Simulation summary

With DFT-r2SCAN, we obtain for orthorhombic Co3 Ni2 Pt1 W2 [Pmm2] (constrained to the Fe$_{2}$Co$_{3}$PtNi$_{2}$ lattice) a DOS within ~0.2 eV of E$_{F}$ of 0.740 states/eV per atom, a Voigt–Reuss–Hill shear modulus of 131.7 GPa, a VRH-averaged elastic modulus E of 350.3 GPa, a Poisson's ratio (Hill) of 0.330, a longitudinal sound velocity v$_{l}$ (polycrystalline) of 5.834 km/s and an aggregate shear-wave velocity V$_{S}$ of 2.941 km/s. In the lab, unstrained In1 Mn1 Pd2 (Fm-3m) shows an ordered moment of 4.3 μB (for Mn, by neutron diffraction). With HISS, we obtain for cubic In1 Mn1 Pd2 [Fm$\bar{3}$m] (+2% biaxial strain parallel to (001)) a DOS within ~0.2 eV of E$_{F}$ of 0.322 states/eV per atom, a spin polarisation near the Fermi level of -17.64 % and a largest local magnetic moment (spin contribution) of 4.564 Bohr magnetons. With DFT-r2SCAN, we obtain for TaPt3 [Pm-3m] (+2% biaxial strain in the (110) plane) a DOS within ~0.2 eV of E$_{F}$ of 1.174 states/eV per atom, a Fermi-surface average of v$_{F}$ of 2.608 10⁵ m/s and a direction-averaged in-plane stress σ$_{ip}$ (positive for tension) of 7.287 GPa. Calculations on tetragonal Au1 Co1 Ga2 La1 [P4/nmm] with WC yield a DOS within ~0.2 eV of E$_{F}$ of 0.846 states/eV per atom. Calculations on tetragonal Co1 Hf1 Pd1 [I4mm] with DFT-r2SCAN yield a DOS within ~0.2 eV of E$_{F}$ of 0.593 states/eV per atom, a Fermi-surface average of v$_{F}$ of 3.125 10⁵ m/s, a spin polarisation near the Fermi level of -14.92 %, a Voigt–Reuss–Hill shear modulus of 63.33 GPa, a VRH-averaged elastic modulus E of 167.7 GPa and a single-crystal elastic constant C11 of 217.1 GPa. With DFT-r2SCAN, we obtain for tetragonal Ce1 In1 Li2 [P4/mmm] (under +3% shear between [001] and [100]) a DOS within ~0.2 eV of E$_{F}$ of 1.153 states/eV per atom, a Fermi-surface average of v$_{F}$ of 2.471 10⁵ m/s, a strain energy E$_{s}$ of 2.110 meV per atom and a shear stress component of 1.054 GPa. Calculations on cubic Co1 Ta7 [Im$\bar{3}$m] with DFT-r2SCAN yield a DOS within ~0.2 eV of E$_{F}$ of 0.997 states/eV per atom. Calculations on monoclinic Mo3 Se4 Te2 [Cm] (under 4.5 GPa) with vdW-DF2 yield a DOS within ~0.2 eV of E$_{F}$ of 0.596 states/eV per atom.